Simulation summary

[r2SCAN] NbNiRhZn (space group I-4m2): unscreened plasma energy of free electrons = 1.98 eV, least unscreened plasma energy over polarisations = 1.79 eV, lowest plasmon = 14.38 eV, sunlight absorbed by an opaque piece = 43 %, daylight through a 10 nm film = 14 %, width of hyperbolic range = 0.00 eV
[HSE06] Ra2FeThO6 (space group Fm-3m): sizes of the largest moments within atomic spheres (Fe) = 3.75 μB
[r2SCAN+U] SmCrO3 (space group Pnma): largest spin moment within a sphere without 4f moments = 2.38 μB, mean spin splitting in the top 1 eV of filled states = 0.018 eV, mean spin splitting in the bottom 1 eV of empty states = 0.012 eV, best other order less best altermagnet = 5.8 meV per magnetic atom
[r2SCAN] Rh8InSb2 (space group Immm): reflectance (450 nm) = 63 %, reflectance (550 nm) = 63 %, reflectance (633 nm) = 66 %, reflectance (650 nm) = 67 %
[r2SCAN+rVV10] BiCu2InSe4 (space group I-42m): distance to the next valence band = 0.00 eV
[r2SCAN] CaCuAuSi2 (space group I-4m2): absorption of a small sphere in water (400 to 700 nm) = 17 μm²/μm³, absorption of a small sphere in water (700 to 1350 nm) = 9.6 μm²/μm³
[r2SCAN] LaInAl3 (space group Imma): permittivity at 633 nm (ε1) = -15, permittivity at 633 nm (ε2) = 31
[r2SCAN] BaLa3Ru (space group C2/m): states at the Fermi level = 1.23 per eV per atom
[r2SCAN+rVV10] C7H2Ag2O6 (space group C2/c): bulk modulus = 44 GPa
[r2SCAN shifted to the HSE06 gap] Ruddlesden-Popper Sr2SnO4 (space group I4/mmm): refractive index at long wavelengths = 1.85, electronic permittivity = 3.44, refractive index at 589 nm = 1.88, birefringence at long wavelengths = 0.029, birefringence at 589 nm = 0.030, Abbe number = 41
[HSE06] Na2ZnGe2Se6 (space group I4/mcm): theoretical band gap = 2.23 eV; vs lab value: Na2ZnGe2Se6 (tetragonal): band gap 2.36 eV
[r2SCAN+U] RbAg2FeV2O8 (space group P-3): largest spin moment within a sphere = 4.03 μB; vs lab value: ordered moment 3.3 μB (for Fe, 1.5 K, neutron powder diffraction)